orthorhombic Al₄CuPd₂ in Cmmm
functional: optB88-vdW
average volume per atom: 15.6 A^3/atom

monoclinic silver difluoride in P2₁/c, +1% biaxial strain in the (001) plane
functional: PET-OMat-S (machine-learned potential)
average volume per atom: 16.0 A^3/atom
measured: unstrained AgF2 (Pbca): volume = 13.59 Å³/atom (diffraction)

Cs3Au2Br in Immm, at 1 GPa
functional: r2SCANh
average volume per atom: 45.0 A^3/atom

Sc4HfRu in P4/mmm
functional: LDA
average volume per atom: 20.2 A^3/atom

tetragonal Al₂Nb₂Ru₅Ti in P4/mmm
functional: SOGGA
average volume per atom: 14.2 A^3/atom

tetragonal CaLa₂OSn in P4/mmm
functional: r²SCAN
average volume per atom: 25.0 A^3/atom

cubic strontium hexafluoroplumbate(IV) in Fm3̄m
functional: r²SCAN
average volume per atom: 22.5 A^3/atom
measured: SrPbF6 (P42/mmc): volume = 15.20 Å³/atom (diffraction)

orthorhombic NbPt₂ in Immm
functional: rev-vdW-DF2
average volume per atom: 16.0 A^3/atom
measured: volume = 15.60 Å³/atom (diffraction)

tetragonal Pd₇V in I4/mmm
functional: HISS
average volume per atom: 14.5 A^3/atom

trigonal C₂TiV₃ in P3m1
functional: LDA
average volume per atom: 10.8 A^3/atom

tetragonal As₂In₅P₂Sb in I4̄m2
functional: LDA
average volume per atom: 27.4 A^3/atom

tetragonal AuPd in I4₁/amd
functional: MACE-MPA-0 (machine-learned potential)
average volume per atom: 16.7 A^3/atom

hexagonal indium(III) nitride in P6̄m2
functional: r²SCAN
average volume per atom: 13.1 A^3/atom
measured: InN (P63mc): volume = 15.39 Å³/atom (diffraction)

Pb3Sn3S4Se2 in P3m1, -1% uniaxial strain along [0001]
functional: r²SCAN
remark: doubtful: the cell may not be fully relaxed
average volume per atom: 26.5 A^3/atom

diamond-cubic germanium in Fd3̄m, at 2 GPa
functional: Tersoff (force field)
average volume per atom: 22.1 A^3/atom
measured: Ge (Fd-3m) at ambient pressure: volume = 22.63 Å³/atom (diffraction)

ZnGa2S2Te2 in P1
functional: PET-MAD-S 1.6+D3(BJ) (machine-learned potential)
average volume per atom: 25.2 A^3/atom

rhombohedral CdF₆Si in R3̄
functional: PET-MAD-S 1.6+D3(BJ) (machine-learned potential)
average volume per atom: 12.0 A^3/atom

TaW2Mo in F-43m
functional: PBEsol
average volume per atom: 16.0 A^3/atom

monoclinic AgAuPd₃Sn in Pm
functional: PBEsol
average volume per atom: 16.1 A^3/atom

AuBiTe2 in R-3m
functional: PBEsol
average volume per atom: 27.5 A^3/atom

monoclinic AsNbPTa in Pc
functional: PBEsol
average volume per atom: 16.3 A^3/atom

monoclinic PtS₃SeSn in Cm, +3% uniaxial strain along [001]
functional: HSE06+D3(BJ)
average volume per atom: 20.9 A^3/atom

tetragonal AlHf₄N₄ in I4/m, at 8 GPa
functional: HSE06
average volume per atom: 11.8 A^3/atom

Al4PAs2Sb in P-42m
functional: PET-OMat-S (machine-learned potential)
average volume per atom: 24.4 A^3/atom